M05 predicts that ThNBr (space group P4/nmm) (under biaxial strain of -0.5% in the (001) plane) has a theoretical band gap of 4.90 eV.
evGW0@r²SCAN predicts that In₂Al₃As₄Sb (space group Cm) (lattice fixed to that of In₂Al₃P₄Sb) has a theoretical band gap of 1.75 eV.
r²SCAN gives LaPdInGa₂ (space group I-4m2) (remark: without LO-TO splitting) a highest zone-center phonon of 225 cm⁻¹.
SG4 gives TiNbSnC (space group P63mc) a density of states within about 0.2 eV of the Fermi level of 0.541 states/eV per atom.
HSE predicts that BaSrAl₂Ga₂O₈ (space group P-3) (under biaxial strain of +1% in the (0001) plane) has a theoretical band gap of 5.31 eV.
r²SCAN predicts that Fe₂Ni₂Ga (space group R-3m) (lattice fixed to that of Fe₂Ni₂Al) has a density of states within about 0.2 eV of the Fermi level of 0.784 states/eV per atom, a spin polarisation near the Fermi level of -60.66 % and a largest spin moment on one atom of 2.874 μB.
r²SCAN predicts that γ-CuTi-type TiAg has a lattice constant a of 2.900 Å, a lattice constant c of 8.150 Å, a density of 7.548 g/cm³, a mean distance to the nearest neighbour of 2.844 Å, a shortest distance from Ag to its first shell of neighbours of 2.900 Å and a longest distance from Ag to its first shell of neighbours of 2.930 Å. In the lab, it shows a = 2.903 Å.
HISS gives osbornite (TiN) (under biaxial strain of -1.2% in the (111) plane) a theoretical band gap of 0.00 eV. Experiment gives unstrained TiN (rock-salt (B1), Fm-3m) a band gap of 0 eV (a metal, no gap).
HISS predicts that SrZnOTe (space group P6₃mc) has a theoretical band gap of 3.25 eV.
PET-OMat-S (machine-learned potential) predicts that Pd₂CuSn₂ (space group P-3m1) has a lowest optical phonon at the zone centre (negative if imaginary) of 63.25 cm⁻¹.
LDA gives ScTi₃N₄ (space group Pm-3m) (lattice fixed to that of ScHf₃N₄) a density of states within about 0.2 eV of the Fermi level of 0.494 states/eV per atom.
HSE predicts that PtCoSi (space group P4/nmm) has a theoretical band gap of 0.00 eV.
HSEsol predicts that TiS3 (space group Cmcm) (+0.75% biaxial strain in the (010) plane) has a theoretical band gap of 0.97 eV. Measurements on unstrained TiS3 (P21/m) find an optical gap of 1.0 eV (rounded literature value).
HSEsol predicts that B₅N₂P₂As (space group R3m) has a theoretical band gap of 0.79 eV.
HSE gives InFeB₂O₆ (space group R-3) (under uniaxial strain of -1% in the [11-20] direction) (remark: not the ground state) a largest spin moment on one atom of 4.241 μB, an energy relative to the unstrained cell of 0.850 meV/atom and a uniaxial stress, positive in tension of -2.796 GPa.
GGA-PBEsol gives Ga₃AlP₂As₂ (space group P3m1) a theoretical smallest direct gap of 0.986 eV.
evGW0@r²SCAN predicts that PbMgSSe (space group P-4m2) has a theoretical smallest direct gap of 1.796 eV.
r²SCAN predicts that ordered KBr₀.₅Cl₀.₅ (space group Cmmm) has a volume of 48.3 Å³ per atom.
LDA gives zinc-blende CdSe (under biaxial strain of -3% in the (111) plane) an energy relative to the unstrained cell of 14.96 meV/atom and a mean in-plane stress, positive in tension of -2.892 GPa.
r²SCAN predicts that wurtzite-stannite Ag₂ZnSiS₄ has a lattice constant a of 7.322 Å, a lattice constant b of 7.044 Å, a lattice constant c of 6.443 Å, a density of 4.371 g/cm³, a mean distance to the nearest neighbour of 2.254 Å and a shortest distance from S to its first shell of neighbours of 2.122 Å. Measurements on Ag2ZnSiS4 (monoclinic, Pc) find a density of 4.366 g/cm³ (calculated from X-ray cell).
r²SCAN predicts that rock-salt GaTe (remark: without LO-TO splitting) has a highest zone-center phonon of 71 cm⁻¹. In experiments on GaTe (monoclinic, C2/m), the highest zone-centre phonon is 283.8 cm⁻¹ (angle-resolved polarized Raman).
HSE gives AlB3P2Sb2 (space group Cmm2) (remark: doubtful) a theoretical smallest direct gap of 0.355 eV.
GGA-PBEsol gives Al₃N₂P (space group I-4m2) (remark: without LO-TO splitting) a highest zone-center phonon of 645 cm⁻¹.
PET-MAD-S 1.6 (machine-learned potential) predicts that Ca₃Mg₂Al (space group P4/mmm) has a bulk modulus of 29 GPa.
GGA-PBEsol gives InFeF₆ (space group P-1) an elastic Debye temperature of 328.9 K.
PET-OMat-S (machine-learned potential) gives ordered Al₀.₇₅Ga₀.₂₅Sb (space group P-43m) a volume of 30.2 Å³ per atom.
GGA-PBEsol gives VIrGe (space group F-43m) (lattice fixed to that of VCoGe) (remark: doubtful: the gap is so narrow that the bands may be crossed or inverted) a theoretical band gap of 0.12 eV.
PET-OMAD-S (machine-learned potential) predicts that ZrPd6Sb (space group P4/mmm) has a bulk modulus of 160 GPa.
GGA-PBEsol predicts that Co₂Pd₃Pt₃ (space group Fmmm) has a magnetic moment of 0.75 μB per atom.
DD-RSH-CAM predicts that tetragonal PbTiO3 (space group P4mm) (+1.5% shear strain between [001] and [100]) (remark: doubtful: differences from other cells or methods may come from unequal k-meshes, smearings or other settings) has a theoretical smallest direct gap of 4.438 eV.
EAM (force field) predicts that Ta₂Pd (space group P4/nmm) (strained +0.75% in shear between [001] and [100]) has an energy relative to the unstrained cell of 0.253 meV/atom and a shear stress of 0.619 GPa.
r²SCAN predicts that cubic Li₃Bi has a lattice constant a of 6.687 Å, a density of 5.104 g/cm³, a mean distance to the nearest neighbour of 2.896 Å and a mean distance from Bi to its 8 nearest neighbours of 2.896 Å. As measured, Li3Bi (Fm-3m) has a = 6.71 Å (DO_3) and a density of 5.03 g/cm³ (X-ray density).